Calculated properties

According to GGA-PBE, Nd2O2Se [P-3m1] ((0001) in-plane biaxial strain of +2%) has a volume of 19.9 A^3/atom. Experiment gives unstrained Nd2O2Se (P-3m1) a volume of 19.12 Å³/atom (diffraction).
According to GGA-PBEsol, CrMo2Sc [P2/m] has a volume of 15.2 A^3/atom.